Within DFT (LDA), ilmenite-type lithium tantalate (remark: doubtful: it includes the strain energy of another functional's geometry) is found to have an energy of formation of -3.0 eV/atom. Measurements on LiTaO3 (rhombohedral, R3c) find a formation enthalpy of -1416 kJ/mol (powder, 298 K, oxide melt solution calorimetry with thermochemical cycle).

A (11-20)-oriented surface of ScGaZnO4 in R3m (8.2 Å film) was studied in DFT (LDA), where its computed band gap equals 2.6 eV.

Within PBE+D3(BJ), a neutral Al-on-P antisite (site 2 of 2) in Al8P4Sb3As in R3m (32-atom cell, from the pure elements) (remark: doubtful: it includes the strain energy of another functional's geometry) is found to have a defect formation energy of 3.5 eV.

Within hybrid DFT (HSE06), the (110) surface of rock-salt CaTe in Fm-3m (20.0 Å film) is found to have a computed smallest direct gap of 2.111 eV.

Within AM05, a Cd-for-Sn substitution in Cu2SnBi in P-6m2 (1 in 8) (remark: doubtful: it includes the strain energy of another functional's geometry) is found to have a substitution energy of 0.4 eV.

A (100)-oriented surface of KO3Cl in Pnma (13.8 Å film) was studied in PET-MAD-S 1.6 (machine-learned potential), where its surface energy equals 0.1 J/m2.

A (010) film of TaW (about 9 Å thick ({110} on the underlying cubic axes)) was studied in DFT-PBEsol, where its lattice constant a equals 3.206 Å, its lattice constant b equals 4.508 Å, its mean distance to the nearest neighbour equals 2.721 Å and its height between the outermost atoms equals 6.889 Å.

Cu3Ga in P63/mmc was studied in DFT (r2SCAN) (remark: doubtful), where its density of states within about 0.4 eV of the Fermi level equals 0.253 states/eV per atom.